Simulation summary

| crystal | space group | case | theory | remark | result | observed |
|---|---|---|---|---|---|---|
| CdZnTe2 | #122 | - | PBE+D3(BJ) | doubtful: it includes the strain energy of another functional's geometry | E_f -0.36 eV per atom | - |
| MgZnSe2 | P3m1 | - | LDA | - | unit-cell edge length a 4.034 Å; c 6.643 Å; ρ 4.394 g cm⁻³; mean NN distance 2.444 Å; average bond length from Mg to its 4 closest atoms 2.514 Å | - |
| TaNbN2(11-20) slab | #187 | 8.9-Å-thick slab | GGA-PBEsol | - | workfunction 4.05 eV | - |
| B1 CdTe(110) slab | - | 10.7-Å-thick slab | GGA-PBE | - | mean NN distance 2.958 Å; height difference between the highest and lowest nuclei in the film 8.763 Å; shortest interatomic distance d_min 2.902 Å | - |
| alpha-CuInSe2 | - | - | GGA-PBE | - | unit-cell edge length a 5.869 Å; c 11.81 Å; ρ 5.492 g cm⁻³; mean NN distance 2.498 Å; average bond length from In to its 4 closest atoms 2.658 Å | a = 5.784 Å (tetragonal), density 5.77 g/cm³ (chalcopyrite) |
| HfSnS4(110) slab | #74 | 7.7-Å-thick slab | vdW-DF | - | ionization potential (IP) 6.08 eV | - |
| 2H-MoTe2 | #194 | sheet, N = 2 layers | rev-vdW-DF2 | - | electron affinity 3.97 eV | MoTe2 (P63/mmc): electron affinity 4.14 eV (film, 5.6 nm, UPS valence edge combined with the Tauc gap) |
| Ru4GeSi3 | R3 | neutral Ru vacancy (next to 2 Ge, 6 Ru and 5 Si), 32-atom cell | HSE | - | calculated largest energy gap near the Fermi level 0.512 eV; calculated occupied-unoccupied gap 0.000 eV | - |